First-principles data

1. AgMo3PtW3 [Pmmm, no. 47]: PET-MAD-S 1.6 (machine-learned potential) V/N 15.6 Å³ per atom
2. PtRu7 [Im-3m, no. 229]: PET-OMat-S (machine-learned potential) V/N 14.5 Å³ per atom
3. orthorhombic ZnSiN2 [Pna21]: PET-OMAD-S (machine-learned potential) V/N 10.3 Å³ per atom
4. CdO6Rb2SSe [R-3m, no. 166]: PBE V/N 17.8 Å³ per atom
5. Hf2O6V [P-3m1, no. 164]: PET-OMat-S (machine-learned potential) V/N 10.4 Å³ per atom
6. NbO8Ta3 [C2/m, no. 12]: MACE-MPA-0 (machine-learned potential) V/N 12.1 Å³ per atom
7. HfO4V [P2_1, no. 4], spin-unpolarized: PBEsol V/N 10.1 Å³ per atom
8. CLiNi3 [Pm-3m, no. 221]: PBE V/N 10.6 Å³ per atom
9. BrClLi2 [P3m1, no. 156], (0001) in-plane biaxial strain of +1%: r2SCAN V/N 22.9 Å³ per atom
10. O8Pt3Rh [P2/m, no. 10]: PBE V/N 11.0 Å³ per atom
11. 8H-CSi [P6_3mc, no. 186], uniaxial strain ∥ [11-20]: +1.5%: MACE-MPA-0+D3(BJ) (machine-learned potential) V/N 10.4 Å³ per atom [lab value: unstrained CSi (8-layer polytype, P63mc): volume 10.34 Å³/atom (diffraction)]
12. CdMgSe2 [R3m, no. 160]: PBE V/N 28.2 Å³ per atom
13. Sb2Te3 [Pnma, no. 62], uniaxial strain ∥ [001]: +2.4%: PET-OMAD-S+D3(BJ) (machine-learned potential) V/N 29.5 Å³ per atom [lab value: unstrained Sb2Te3 (R-3m): volume 31.97 Å³/atom (302 K, diffraction)]
14. wurtzite InN [P63mc]: PET-MAD-S 1.6+D3(BJ) (machine-learned potential) V/N 15.4 Å³ per atom [lab value: volume 15.39 Å³/atom (diffraction)]
15. SiGe [Cm], at 0.5 GPa: PBEsol V/N 21.3 Å³ per atom
16. body-centered cubic Ti: WC V/N 16.5 Å³ per atom [lab value: volume 17.68 Å³/atom (298 K, diffraction)]
17. ZrSi2O6 [C222], at 3 GPa: rigid-ion Morse (force field) V/N 17.2 Å³ per atom
18. Cr2O3 [R-3c, no. 167], under 2.5 GPa pressure: PET-OMat-S (machine-learned potential) V/N 10.2 Å³ per atom [lab value: Cr2O3 (R-3c) at ambient pressure: volume 9.64 Å³/atom (298 K, diffraction)]
19. InN2Sc [P3m1, no. 156]: LAK V/N 15.5 Å³ per atom
20. Ga3O6Sc [R3, no. 146]: GFN1-xTB (tight binding) V/N 10.1 Å³ per atom
21. Cl6Cs2GeSn [P4/m, no. 83]: PBEsol V/N 31.0 Å³ per atom
22. BiLiO6SnTi [R3, no. 146], uniaxial strain ∥ [11-20]: +2.25%: r2SCAN V/N 12.2 Å³ per atom
23. PdPtSn8 [C222, no. 21]: LAK V/N 26.1 Å³ per atom
24. AuAsO2 [R-3m]: MACE-MPA-0 (machine-learned potential) V/N 15.1 Å³ per atom
25. alpha-Mg: MACE-MPA-0 (machine-learned potential) V/N 22.8 Å³ per atom [lab value: volume 23.24 Å³/atom (diffraction)]
26. LuIn2Ga [P4/mmm], +0.8% uniaxial strain along [100]: RPBE V/N 23.7 Å³ per atom
27. NaO2Rh [R-3m, no. 166]: PBEsol V/N 13.3 Å³ per atom
28. Eu2Ge4Sn3 [Cmce, no. 64]: PBE+U V/N 25.9 Å³ per atom
29. Ge2SiSn [I-42d, no. 122], (001) in-plane biaxial strain of -3%: PBEsol V/N 23.7 Å³ per atom
30. SSeTi [P-3m1, no. 164]: PBE+D3(BJ) V/N 19.2 Å³ per atom
31. BInN2 [Cm, no. 8]: LDA V/N 13.0 Å³ per atom
32. Ruddlesden-Popper Sr2ZrO4 [I4/mmm]: CHGNet 0.3.0 (machine-learned potential) V/N 16.0 Å³ per atom